Simulation summary

Q: What does HSE give for the GaAl3N2P2 (11-20) surface (No. 156) (3.5-Å-thick slab)?
A: The calculated min. direct gap is 3.625 eV.

Task: estimate the DFT-LDA result for an atomically thin sheet of PbO (lead(II) oxide) (No. 186) (1-layer-thick film).
Answer: calculated min. direct gap 2.387 eV
In the lab, bulk PbO (P4/nmm) shows a smallest direct gap of 2.84 eV (300 K, optical absorption).

Q: What does HSE give for the NbWO4 (110) surface (No. 109) (9.8-Å-thick slab) (remark: doubtful)?
A: The calculated min. direct gap is 0.319 eV.

Q: What does r2SCAN+D3(BJ) give for the GaAl3P2Sb2 (010) surface (No. 8) (8.2-Å-thick slab)?
A: The calculated min. direct gap is 1.536 eV.

Q: What does HSE give for the BaMo3Te3 (0001) surface (No. 176) (6.8-Å-thick slab) (remark: doubtful)?
A: The calculated min. direct gap is 0.307 eV.

Q: What does GGA-PBEsol give for the Ta2SnO6 (010) surface (No. 12) (5.8-Å-thick slab)?
A: The calculated min. direct gap is 2.657 eV.

Q: What does HSE give for the (100) surface of Ba4Bi2S (C2/m) (12.3 Å film)?
A: The calculated min. direct gap is 0.605 eV.

Q: What does HISS give for an atomically thin sheet of HfTiSe3Te (No. 6) (2L) (remark: doubtful)?
A: The calculated min. direct gap is 0.395 eV.